| formula | space group | case | functional | result | measured |
|---|---|---|---|---|---|
| CdI2-type SiS$_{2}$ | No. 164 | - | optB86b-vdW | mean atomic volume 18.3 Å³ per atom | SiS2 (I-42d): volume = 21.34 Å³/atom (diffraction) |
| In$_{23}$MoAs$_{8}$Te$_{24}$ | No. 8 | (001) surface | r2SCAN+rVV10 | surface energy γ 0.44 J/m² | - |
| SrCaNi | No. 63 | - | r²SCAN | mass per unit volume 3.23 g/cc; E$_{coh}$ 2.87 eV/atom; electronic density of states at the Fermi level N(E$_{F}$) 0.633 per eV per atom | - |
| Cs$_{6}$Sc$_{8}$O$_{15}$ | No. 12 | - | LDA | heat of formation -3.12 eV/atom | - |
| Li7Ag5Sc4Sn4O20 | C2/m | (010) surface | r2SCAN+rVV10 | surface energy γ 1.40 J/m² | - |
| Be$_{3}$TeSe$_{2}$ | No. 44 | - | r2SCAN+rVV10 | G-modulus 52 GPa; modulus of elasticity in tension 125 GPa | - |
| Sc$_{3}$Hf$_{4}$TaN$_{8}$ | No. 166 | (01-12) surface | the study of adsorption in HSE06+D4 (starting from r2SCAN's structures) | ΔE_N* (HSE06+D4) -0.24 eV | - |
| Ce$_{7}$Y$_{2}$Pt$_{2}$Pa$_{2}$O$_{24}$ | No. 71 | - | r²SCAN | mass per unit volume 8.18 g/cc; ΔE vs. competing phases 36 meV per atom; E$_{coh}$ 6.90 eV/atom | - |
| NaBC | P-6m2 | (0001) surface | r²SCAN | E$_{vac}$ − E$_{F}$ 2.99 eV | - |
| Zr$_{2}$Ru$_{3}$Si | No. 194 | - | PBEsol | bulk elastic modulus 216 GPa | - |
| PbF$_{3}$ | No. 13 | - | HSE06+D3 | heat of formation -2.13 eV/atom | - |
| Y$_{6}$Mg$_{3}$O$_{2}$N$_{2}$Se$_{6}$F$_{2}$ | No. 2 | - | HSE06 | computed min. direct gap 2.81 eV | - |
| AgBe4VO7 | P63mc, hexagonal | - | r²SCAN | G-modulus 122 GPa; modulus of elasticity in tension 308 GPa | - |
| CsK3MgI6 | R-3c | - | r²SCAN | mass per unit volume 3.53 g/cc; ΔE vs. competing phases 38 meV per atom; E$_{coh}$ 2.70 eV/atom | - |
| BiMg$_{3}$Al$_{5}$Te$_{9}$ | No. 1 | - | HSE06 | computed band gap 2.10 eV | - |
| MnCo$_{4}$Sn | No. 216 | - | r²SCAN | highest magnetic moment on any atom 3.86 μ_B; μ_0M_s 1.66 T; modulus of the electron spin polarization P(E$_{F}$) 60 %; ferromagnetic stabilization energy relative to the lowest competing magnetic order 95.2 meV per magnetic atom | - |